Computed values

With RPBE, we obtain for Y-124 (Ba2YCu4O8) a magnetic moment per atom of 0.00 μB per atom.
With optB86b-vdW, we obtain for ThOSe (P4/nmm, tetragonal) a formation energy of -3.06 eV atom⁻¹.
Experiment gives CeCoIn5 (P4/mmm) a = 4.601, c = 7.54 Å (diffraction). With revPBE, we obtain for CeCoIn5 (P4/mmm, tetragonal) an a-axis length of 4.682 Å and a cell length c of 7.624 Å.
With r2SCAN0, we obtain for ZnBr2 (I41/acd, tetragonal) a calculated VBM–CBM gap of 5.78 eV.
In experiments on In (I4/mmm), the volume is 25.49 Å³/atom (diffraction). With vdW-DF2, we obtain for In (I4/mmm, tetragonal) a volume per atom of 32.9 A^3/atom.
Experiment gives Y (P63/mmc) a shear modulus of 25.4 GPa (hcp), a Young's modulus of 66.3 GPa (hcp, production-grade metal), a Poisson's ratio of 0.265 (hcp), a C11 of 77.9 GPa, a C12 of 28.5 GPa (single crystal, 300 K) and a C13 of 21 GPa (hcp, single crystal, 300 K). Calculations on hcp Y (P63/mmc) with r2SCAN yield an effective isotropic shear modulus μ of 28.5 GPa, an isotropic Young's modulus of 69.5 GPa, a ν (polycrystalline) of 0.221, a C11 of 82.8 GPa, a C12 of 28.9 GPa and a C13 of 17.0 GPa.
With PBEsol, we obtain for Sr5Nb4O15 (P-3c1, trigonal) (remark: of the electrons alone, at long wavelengths) a refractive index of 2.22 and an optical anisotropy Δn of 0.150.
When PdSe (P42/mbc) is measured, a = 11.565, c = 6.998 Å. With RPBE, we obtain for PdSe (P42/mbc, tetragonal) an a-axis length of 11.880 Å and a cell length c of 7.191 Å.
Experimentally, Ag5SbS4 (Cmc21) has a band gap of 1.6 eV (stephanite). With BEEF-vdW, we obtain for Ag5SbS4 (Cmc21, orthorhombic) a calculated minimum direct band gap of 0.81 eV.
With HSE06, we obtain for hexagonal close-packed Mg (remark: the same as without the splitting, since it has no polar mode) a NAC-corrected ω_max at Γ of 260 cm-1.
Experimentally, Ba (Im-3m) has a = 5.025 Å (293 K). Calculations on Ba (Im-3m) with r2SCAN+D3 yield an a-axis length of 5.019 Å.
In the lab, Gd2O3 (Ia-3) shows a = 10.813 Å. With optB88-vdW, we obtain for Gd2O3 (Ia-3) an a-axis length of 10.826 Å.
Calculations on orthorhombic KCN (Pmmn, orthorhombic) with PBEsol yield an effective isotropic shear modulus μ of 5.87 GPa, an isotropic Young's modulus of 15.8 GPa and a ν (polycrystalline) of 0.343.
When Th3Si2 (P4/mbm) is measured, a = 7.835, c = 4.154 Å (diffraction). With SCAN, we obtain for Th3Si2 (P4/mbm, tetragonal) an a-axis length of 7.828 Å and a cell length c of 4.141 Å.
With optB86b-vdW, we obtain for AsSeI (P21/c, monoclinic) (remark: it relaxed far from the starting structure) an a-axis length of 8.777 Å, a b-axis lattice constant of 3.917 Å, a cell length c of 13.163 Å and a lattice parameter β of 130.05 deg.
Calculations on Ba6Al4(B6O13)(B6O14)(BO3)2 (P-1, triclinic) with rev-vdW-DF2 yield an a-axis length of 7.042 Å, a b-axis lattice constant of 13.897 Å, a cell length c of 14.761 Å, an interaxial angle alpha of 86.37 deg, a lattice parameter β of 89.07 deg and a γ of 83.37 deg.
In experiments on La3CuO2S3 (Pnma), the volume is 19.20 Å³/atom (diffraction). With PBE+D3, we obtain for La3CuO2S3 (Pnma) a volume per atom of 18.8 A^3/atom.
Measurements on La4FeSb2S10 (phase not stated) find an optical gap of 1.0 eV. With r2SCAN0, we obtain for La4FeSb2S10 (Pbcm, orthorhombic) (r2SCAN-optimized structure) a calculated VBM–CBM gap of 2.93 eV.
Calculations on MnSiO3 (P21/c) with SCAN (remark: in its own antiferromagnetic order) yield a magnetic moment per atom of 0.00 μB per atom.
Experimentally, ZnS (P63mc) has a = 3.814, c = 6.258 Å (wurtzite, 298 K). Calculations on 2H-ZnS with revTPSS yield an a-axis length of 3.825 Å and a cell length c of 6.259 Å.
As measured, La3S4 (I-43d) has a formation enthalpy of -401 kcal/mol (298 K). With LAK, we obtain for Th3P4-type La3S4 a formation energy of -2.40 eV atom⁻¹.
Experiment gives BaF2 (Fm-3m) a = 6.19 Å. Calculations on cubic BaF2 (Fm-3m, cubic) with BLYP yield an a-axis length of 6.317 Å.
Experimentally, K3SbS4 (Cmc21) has a volume of 29.12 Å³/atom (diffraction). Calculations on orthorhombic K3SbS4 with vdW-DF-cx yield a volume per atom of 28.5 A^3/atom.
As measured, ZnGa2O4 (Fd-3m) has a bulk modulus of 233 GPa (spinel). With vdW-DF2, we obtain for spinel ZnGa2O4 (Fd-3m, cubic) a B_0 of 148 GPa.